Simulation summary

NbN (Fm-3m) | SevenNet-l3i5 (machine-learned potential) | arithmetic mean of the Voigt and Reuss shear moduli 49.76 GPa | Young's modulus E in the Hill approximation 141.5 GPa | second-order elastic constant C$_{11}$ 523.4 GPa | second-order elastic constant C$_{12}$ 190.6 GPa | second-order elastic constant C$_{44}$ 15.19 GPa | polycrystalline Poisson's ratio ν (Hill average) 0.422; vs measured: shear modulus 165 GPa (Voigt average of elastic constants measured by neutron scattering), Young's modulus 400 GPa (sound velocity), C11 608 GPa (295 K, neutron scattering), C12 134 GPa (295 K, neutron scattering), C44 117 GPa (295 K, neutron scattering), Poisson's ratio 0.26 (sound velocity)
CrTaO4 (I41md) | PBE+U | maximum atom-resolved spin moment 2.940 μB
Al$_{4}$Sb$_{3}$P (P-43m) | DFT-PBE | theoretical E$_{g}$ 0.78 eV
Ti$_{2}$LuLaO$_{6}$ (I-42m) | SevenNet-0 (machine-learned potential) | formation energy per atom -3.20 eV/atom
Sc3AlN4 (Pm), +3% uniaxial strain along [100], other dimensions held | DFT-PBE | ⟨d$_{NN}$⟩ 2.039 Å | shortest bond length from Sc to its first coordination sphere 2.067 Å | longest center-to-vertex distance in the Sc coordination polyhedron 2.460 Å
CoLiPO$_{4}$ (I-4) | DFT-HSE06 | theoretical E$_{g}$ 5.11 eV; vs measured: CoLiPO4 (Pnma): optical gap 4.6 eV (powder, main absorption edge in diffuse reflectance)
rocksalt GeSe | DFT-PBE | formation energy per atom -0.22 eV/atom; vs measured: GeSe (Pnma): formation enthalpy -50.3 kJ/mol (298.15 K, fluorine combustion calorimetry)
Al$_{2}$PSb (R3m), (0001) in-plane biaxial strain of +1.6%, no out-of-plane cell relaxation | DFT-HSE06 | theoretical minimum direct band gap 1.010 eV
Pb$_{2}$Si$_{3}$C$_{3}$Sn$_{2}$ (P3m1) | DFT (LDA) (remark: doubtful: it includes the strain energy of another functional's geometry) | formation energy per atom 0.38 eV/atom
Zn$_{2}$MgO$_{3}$ (P3m1), under biaxial strain of +2.4% in the (0001) plane | GLLB-SC | electron effective mass m* 0.33 m_e
In$_{3}$As$_{2}$Sb (Imm2) | PBE+D3(BJ) | B$_{0}$ 49 GPa
rocksalt InSe (Fm-3m), at 1 gigapascals | PBE+SOC | mean density of states in a window of roughly ±0.2 eV centred on E$_{F}$ 0.522 states/eV per atom
GaInCu$_{2}$Se$_{4}$ (Ama2) | AM05 (remark: doubtful: it includes the strain energy of another functional's geometry) | energy per atom referenced to the I-4 atomic arrangement 34.12 meV per atom
PbFeBiO$_{5}$ (C2/m) | DFT-r2SCAN | net magnetic moment μ 0.00 μB/atom
ZnMg$_{5}$S$_{6}$ (C2/m), +2% uniaxial deformation along [100], cell otherwise fixed | GLLB-SC | theoretical minimum direct band gap 3.726 eV
Hg$_{2}$NBr (R3m), at 4 gigapascals | DFT-HSE06 | theoretical E$_{g}$ 0.00 eV
MoWTaS$_{6}$ (P3m1) | vdW-DF-cx | theoretical E$_{g}$ 0.00 eV
In$_{2}$SeS (P-3m1) | PBE+D3(BJ) | formation energy per atom -0.53 eV/atom
ZrLi$_{2}$F$_{6}$ (P-31m) | DFT-PBEsol | theoretical E$_{g}$ 6.86 eV
GaInLu$_{2}$O$_{6}$ (P-6m2) | rSCAN | reciprocal of the direction-averaged inverse hole effective mass 1.208 m_e
NaSbTe2 (P3m1) | HSE06@PBE | theoretical minimum direct band gap 0.682 eV; vs measured: NaSbTe2 (alloy, Fm-3m): band gap 0.47 eV
ZrHfSrBaO$_{6}$ (R-3m), +1% [1-100] uniaxial strain | DFT-PBEsol | V/N 14.3 Å³ per atom
Te (Pm-3m) | PBE+D3(BJ) | mean density of states in a window of roughly ±0.2 eV centred on E$_{F}$ 0.527 states/eV per atom | mean magnitude of the group velocity on the Fermi surface 16.20 10⁵ m/s
Sn$_{5}$Si$_{3}$C$_{2}$ (Cm) | DFT-r2SCAN | average distance from the Sn site to the atoms in its nearest-neighbour shell 2.838 Å